Calculations on rhombohedral ordered GaTe0.5Se0.5 (space group R3m, No. 160) with DFT (LDA) yield an atomic volume of 26.5 Å³/atom.
With PET-OMAD-S (machine-learned potential), we obtain for monoclinic Cd7MgSe3Te5 (space group Cm, No. 8) (uniaxial [010] strain of -0.5%) an atomic volume of 31.6 Å³/atom.
With DFT-PBEsol, we obtain for orthorhombic ScSn2V (space group Pmn2_1, No. 31) (spin-unpolarized) an atomic volume of 20.3 Å³/atom.
Calculations on orthorhombic Cl2HNaZn (space group Pmmm, No. 47) (at 5 GPa) with DFT-PBE yield an atomic volume of 16.0 Å³/atom.
With DFT-PBEsol, we obtain for Mg3HgZn2O6 (space group Cm) an atomic volume of 12.7 Å³/atom.
Calculations on orthorhombic ordered Mg0.75Zn0.25O (space group Cmmm, No. 65) with DFT-PBEsol yield an atomic volume of 9.4 Å³/atom.
With DFT (LDA), we obtain for cubic CoMo2 (space group Fm-3m, No. 225) an atomic volume of 14.9 Å³/atom.
With DFT (r2SCAN), we obtain for orthorhombic ordered Mo0.25W0.75 (space group Ama2, No. 40) an atomic volume of 16.1 Å³/atom.
Calculations on Co (space group Im-3m) with DFT (r2SCAN) yield an atomic volume of 11.1 Å³/atom. As measured, Co (Fm-3m) has a volume of 11.13 Å³/atom (291 K, diffraction).
Calculations on chalcopyrite CuInS2 (space group I-42d, No. 122) with PET-MAD-S 1.6 (machine-learned potential) yield an atomic volume of 21.2 Å³/atom. Experimentally, it has a volume of 21.04 Å³/atom (diffraction).
Calculations on monoclinic Si2TaZr (space group P2_1/m, No. 11) with PET-OMat-S (machine-learned potential) yield an atomic volume of 16.4 Å³/atom.
Calculations on monoclinic ClMn2P (space group Cm, No. 8) with DFT-PBEsol yield an atomic volume of 14.4 Å³/atom.
With DFT (LDA), we obtain for trigonal HfSSe (space group P3m1, No. 156) an atomic volume of 21.9 Å³/atom.
With DFT (LDA), we obtain for cubic ordered Mg0.25Zn0.75S (space group Pm-3m, No. 221) (at 10 GPa) an atomic volume of 14.7 Å³/atom.
With SevenNet-l3i5 (machine-learned potential), we obtain for β-NiZn (space group Pm-3m) an atomic volume of 12.0 Å³/atom. Measurements on NiZn (Pm-3m) find a volume of 12.30 Å³/atom (diffraction).
Calculations on AlB2-type B2Sc (space group P6/mmm, No. 191) with WC yield an atomic volume of 9.8 Å³/atom. In the lab, it shows a volume of 10.08 Å³/atom (diffraction).
With DFT-PBE, we obtain for cinnabar-type CdTe (space group P3_121, No. 152) (under biaxial strain of -1.5% in the (10-10) plane) an atomic volume of 31.5 Å³/atom. In experiments on unstrained CdTe (F-43m), the volume is 34.01 Å³/atom (diffraction).
Calculations on orthorhombic Mo2Si6Ti (space group C222, No. 21) with DFT (LDA) yield an atomic volume of 13.2 Å³/atom.
With PET-MAD-S 1.6 (machine-learned potential), we obtain for orthorhombic Ag3Pd (space group Cmmm, No. 65) an atomic volume of 16.7 Å³/atom.
With DFT (r2SCAN), we obtain for 4H-CSi (at 5 GPa) an atomic volume of 10.1 Å³/atom. As measured, CSi (R3m) at ambient pressure has a volume of 10.36 Å³/atom (diffraction).
With DFT-PBE, we obtain for cubic Co3O4 (under biaxial strain of +4.5% in the (001) plane) (remark: doubtful) an atomic volume of 9.3 Å³/atom. In the lab, unstrained Co3O4 (Fd-3m) shows a volume of 9.37 Å³/atom (diffraction).
Calculations on rhombohedral As2Sn2Sr (space group R-3m, No. 166) (under biaxial strain of -1.6% in the (0001) plane) with MACE-MPA-0 (machine-learned potential) yield an atomic volume of 28.0 Å³/atom. In the lab, unstrained As2Sn2Sr (R-3m) shows a volume of 27.27 Å³/atom (diffraction).
With SevenNet-0 (machine-learned potential), we obtain for Ni3Sn2Bi2 (space group Cm) (at 9 GPa) an atomic volume of 18.1 Å³/atom.
With GFN1-xTB (tight binding), we obtain for trigonal ordered Ga0.75Al0.25As (space group P3m1, No. 156) an atomic volume of 23.4 Å³/atom.